DFT results

compound; space group; case; theory; remark; result; experiment
Sr₃Zr₃In₂N₂; P-4m2; ε_biax = +2.4% in the (001) plane; PBEsol; -; out-of-plane strain normal to (001) -1.269 %; -
HfGeSi₂O₈; Pm; ε_biax = +1.5% in the (010) plane; PBE; -; electron band mass 0.54 m_0; -
Y2ScInN4; R3m; -1.5% biaxial strain in the (0001) plane; vdW-DF-C09; -; electron band mass 0.34 m_0; -
Zr3Sn3N8; R3; -; HSE06@PBE; -; calculated band gap 2.02 eV; -
Ti6AlSiC4; P-6m2; -; PBE; -; density of states within about 0.4 eV of the Fermi energy 0.316 states/eV per atom; -
2H-metallic silver; -; [0001] axis strained uniaxially by -0.5%; EAM (force field); without LO-TO splitting; highest-frequency Γ mode without LO–TO splitting 169 cm^-1; -
AuAg₉In₂; Cmmm; +3.38% shear deformation between [001] and [010]; LDA; -; density of states within about 0.4 eV of the Fermi energy 0.295 states/eV per atom; -
vanadium aluminium carbide MAX phase; P6₃/mmc; [0001] axis strained uniaxially by +3%; LDA; -; calculated band gap 0.00 eV; unstrained V2AlC (MAX phase, P63/mmc): band gap 0 eV (a metal, no gap)
4H-carborundum; -; +3% [0001] uniaxial strain, lateral dimensions fixed; HSE06; -; calculated lowest direct band-gap energy E_dir 4.308 eV; unstrained SiC (3C, F-43m): smallest direct gap 6.0 eV (298 K)
A-type lanthanum sesquioxide; -; +6.75% shear deformation between [1-100] and [11-20]; PET-OMAD-S (machine-learned potential); -; lowest zone-centre optic mode frequency (negative when imaginary) 82.34 cm^-1; -
Mg₄Zn₃O₇; R-3m; [1-100] axis strained uniaxially by -1.5%; rigid-ion Morse (force field); -; "strain energy per atom 1.804 meV atom⁻¹; uniaxial stress (tension positive) -4.149 GPa"; -
In4GaAlAs6; Cm; -; PBEsol; -; E_f -0.24 eV per atom; -
NaCaP; P-62m; -; HSE06@PBE; -; calculated band gap 2.22 eV; -
SnSiGe₂; P3m1; [1-100] axis strained uniaxially by +1.5%; PBE; -; "strain energy per atom 1.688 meV atom⁻¹; uniaxial stress (tension positive) 1.387 GPa"; -
ε-titanium(II) hydride; -; ε_biax = -0.8% in the (001) plane; PBEsol; -; lowest zone-centre optic mode frequency (negative when imaginary) 1153 cm^-1; -
SrAl₂HfO₆; Imm2; -; LDA; -; calculated band gap 3.88 eV; -
iron orthovanadate-II; -; -; MACE-MPA-0 (machine-learned potential); -; cell volume per atom 12.7 Å^3/atom; volume 11.86 Å³/atom (diffraction)
CsLiClBr; R3m; -; PBE; -; "cell length a 4.331 Å; c lattice constant 22.98 Å; D_calc 3.406 g/cm3; average nearest-neighbor distance 2.998 Å; minimum first-shell distance around Br 2.862 Å; longest Br bond length in the first coordination shell 2.862 Å"; -
ZrMo₂S₆; -; sheet, keeping the ZrSn₂S₆ lattice; vdW-DF-cx; -; vacuum work function 6.10 eV; -
Co3Pd; Imm2; -1.2% biaxial strain in the (010) plane; PBEsol; -; "cell length a 2.534 Å; b-axis length 8.258 Å; c lattice constant 4.347 Å; D_calc 10.34 g/cm3; average nearest-neighbor distance 2.478 Å; minimum first-shell distance around Pd 2.496 Å"; -
InCu7O4; C2/m; -2% biaxial strain in the (001) plane; HSE06+D3(BJ); -; calculated band gap 1.07 eV; -
HfZrTi₂O₈; Cmm2; +1% [100] uniaxial strain, lateral dimensions fixed; r²SCAN; without LO-TO splitting; highest-frequency Γ mode without LO–TO splitting 791 cm^-1; -
In₃Ga₂N₅; R-3m; -; MACE-MPA-0 (machine-learned potential); -; cell volume per atom 11.7 Å^3/atom; -
MgSn₅O₆; Cm; -; HSE06@PBE; -; calculated lowest direct band-gap energy E_dir 1.884 eV; -
AgCuHgI₄; P222; biaxially strained by +2.4% in the (100) plane, cell otherwise fixed; PBE0; -; calculated lowest direct band-gap energy E_dir 1.646 eV; -
delta1-molybdenum mononitride; -; -; PBE; -; lowest zone-centre optic mode frequency (negative when imaginary) 477.3 cm^-1; -
Sn2GeSi; Pmm2; +2% biaxial strain in the (001) plane; LDA; doubtful; density of states within about 0.2 eV of the Fermi energy 0.072 states/eV per atom; -
C14 ScFe₂; P6₃/mmc; ε_biax = -2% in the (10-10) plane; PBEsol; -; "c lattice constant 7.763 Å; D_calc 6.689 g/cm3; average nearest-neighbor distance 2.501 Å; minimum first-shell distance around Fe 2.332 Å; longest Fe bond length in the first coordination shell 2.455 Å; out-of-plane strain normal to (10-10) 1.476 %"; unstrained ScFe2 (P63/mmc): a = 4.974, c = 8.135 Å (300 K, powder XRD)
wurtzite copper monochloride; P6₃mc; -; HSE06; -; calculated band gap 2.38 eV; CuCl (sphalerite, F-43m): band gap 3.4 eV (4.2 K, direct)
Ga₂Al₃P₄As; R3m; -; PBEsol; -; "D_calc 3.346 g/cm3; average nearest-neighbor distance 2.372 Å; cell length a 3.889 Å; c lattice constant 47.64 Å; average Ga-site bond length (4 nearest neighbors) 2.381 Å"; -
B1 neodymium monoselenide; -; -; r²SCAN; -; cell volume per atom 27.2 Å^3/atom; volume 24.25 Å³/atom (diffraction)
In3N2P; P3m1; -; PBEsol; -; E_f 0.06 eV per atom; -